Calculated properties

BeHgZnCdS4 (space group No. 8) / PET-OMAD-S (machine-learned potential) / formation energy per atom: -0.65 eV per atom
Ag5Pd3 (space group Amm2) / PET-OMat-S (machine-learned potential) / bulk modulus B: 111 GPa
CuAl (space group No. 221), on the lattice of NiAl / EAM (force field) / polycrystalline shear modulus in the Voigt-Reuss-Hill approximation: 24.92 GPa / E_VRH: 67.08 GPa / elastic stiffness coefficient c11: 77.82 GPa / elastic stiffness coefficient c12: 70.01 GPa / elastic stiffness coefficient c44: 65.51 GPa / Poisson's ratio (Voigt–Reuss–Hill average): 0.346 [experiment: unstrained CuAl (C2/m): Young's modulus 155 GPa]
Sr2Rh4NiP3 (space group No. 115) / vdW-DF2 / total magnetic moment per atom: 0.02 Bohr magnetons per atom